Crystal  Symmetry  Theory  Mean atomic volume [Å^3/atom]  observed
lithium strontium yttrium sulfide (LiSrYS₃)  Cmcm  DFT-r2SCAN  22.3  -
iron gallium germanide (Fe₅GaGe₂)  I4/mmm  DFT-r2SCAN  12.9  -
barium calcium zirconium oxide (BaCaZr₂O₆)  I4mm  r²SCAN+rVV10  14.5  -
LiSb₄Te₇  P3m1  r²SCAN+rVV10  30.7  -
L21 Mn₂CoAl  -  DFT-r2SCAN  12.9  -
pseudocubic Si₃P₄  P4̄3m  r²SCANh  18.7  -
Y2Ir2Sn  C2/c  r²SCAN+rVV10  21.3  -
Sr2Al6O11  Pnnm  r²SCAN0  11.7  volume 11.84 Å³/atom (diffraction)
indium metal (In)  I4/mmm  DFT-r2SCAN  26.3  volume 25.49 Å³/atom (diffraction)
Na-Au-In compound NaAuIn₂  Cmcm  optB86b-vdW  23.4  -
Sb2TeBr  R-3m  HSEsol  33.0  -
Zr-Be compound ZrBe₂  P6/mmm  DFT-r2SCAN  13.7  -
Zn3MnS4  I-42m  DFT-r2SCAN  20.1  -
Li-Mg-Ag compound Li₅Mg₂Ag₅  C2/m  DFT-r2SCAN  16.8  -
(CH₇N₄)₂(C₃H₂N₈)  P2₁  DFT-r2SCAN  9.0  volume 8.89 Å³/atom (153 K, diffraction)
Hf-Nb-Mo compound HfNb₂Mo  F4̄3m  DFT-r2SCAN  18.1  -